Calculated properties

fluorite-type CoSi2 [Fm-3m], -0.5% uniaxial strain along [111]; DFT (PBE); cell volume per atom 13 Å^3/atom; vs experiment: unstrained CoSi2 (Fm-3m): volume = 12.87 Å³/atom (diffraction)
SnGeO4 [Cmmm], +1% biaxial strain in the (001) plane; PET-OMat-S (machine-learned potential); cell volume per atom 11 Å^3/atom
MoFeP [Pnma, orthorhombic], +1% strain applied along the [001] axis; DFT (PBEsol); cell volume per atom 12 Å^3/atom
Cu₃Te₂ [P4mm, tetragonal], ε_biax = +1.5% in the (001) plane; DFT (PBEsol); cell volume per atom 19 Å^3/atom
SmMnS₂Br [Pnma, orthorhombic]; DFT (PBE); cell volume per atom 22 Å^3/atom
ordered Ga₀.₂₅Al₀.₇₅As [R3m, rhombohedral]; MACE-MPA-0 (machine-learned potential); cell volume per atom 23 Å^3/atom
Ru3Pt [Pm-3m]; DFT (PBE); cell volume per atom 14 Å^3/atom
hexagonal YFeO₃ [P6₃/mmc, hexagonal], ε_biax = +4.5% in the (0001) plane; DFT (PBEsol) (remark: not the ground state); cell volume per atom 13 Å^3/atom; vs experiment: unstrained YFeO3 (Pnma): volume = 11.19 Å³/atom (diffraction)
AcN [P6₃mc, hexagonal]; DFT (PBEsol); cell volume per atom 24 Å^3/atom
Sr2BiTaO6 [P4/mmm]; r2SCAN meta-GGA; cell volume per atom 15 Å^3/atom
Pt4GeSi [P-6m2]; DFT (PBE); cell volume per atom 16 Å^3/atom
MgCr₄S₈ [R3m, rhombohedral], +4.5% strain applied along the [11-20] axis; SevenNet-l3i5 (machine-learned potential) (remark: doubtful); cell volume per atom 19 Å^3/atom